Simulation summary

MnAl (manganese aluminum) (space group No. 123), magnetic configuration: parallel; PBEsol; volume 12.7 Å^3/atom
pyrite-type palladium diselenide, uniaxial strain ε = +1% along [010]; TM; volume 19.7 Å^3/atom [observed: unstrained PdSe2 (Pbca): volume = 21.20 Å³/atom (diffraction)]
double perovskite Cs$_2$AgAsCl$_6$ (space group No. 225); SevenNet-0 (machine-learned potential); volume 29.8 Å^3/atom
MnPd6In (space group P4/mmm); MS-B86bl; volume 15.2 Å^3/atom
Ba$_3$Bi$_2$O$_7$ (space group No. 139), under biaxial strain of +1% in the (001) plane; MACE-MPA-0 (machine-learned potential); volume 18.7 Å^3/atom
W$_3$ZrS$_7$Te (space group No. 156), under biaxial strain of +1.6% in the (0001) plane; r²SCAN+D3(BJ); volume 20.3 Å^3/atom
SrTa$_2$O$_6$ (strontium metatantalate) (space group No. 12), under biaxial strain of +1% in the (100) plane; SevenNet-l3i5 (machine-learned potential); volume 15.3 Å^3/atom [observed: unstrained SrTa2O6 (Pnma): volume = 13.12 Å³/atom (diffraction)]
Ag2Cu2TiS4 (space group I-42m); TM; volume 19.4 Å^3/atom
Hf$_8$Ru$_3$Pd (space group No. 123); r²SCAN; volume 18.7 Å^3/atom
Ba$_5$ZnCd$_5$ (space group No. 38), under biaxial strain of +2% in the (001) plane; PBEsol; volume 34.1 Å^3/atom
Ca$_2$TiRh$_3$ (space group No. 166), under biaxial strain of +2.4% in the (11$\bar{2}$0) plane; r²SCAN; volume 18.8 Å^3/atom
NiAs-type beryllium selenide, P = 6 GPa; LDA; volume 13.4 Å^3/atom
NaIF$_6$ (space group No. 166); LDA; volume 15.4 Å^3/atom
Fe5Pt4Ni (space group P4/mmm); EAM (force field); volume 12.5 Å^3/atom
beta-MoNi$_4$; r²SCAN; volume 11.3 Å^3/atom [observed: volume = 11.66 Å³/atom (diffraction)]
ordered In$_{0.5}$Al$_{0.5}$Ni (space group No. 123); r²SCAN+rVV10; volume 13.3 Å^3/atom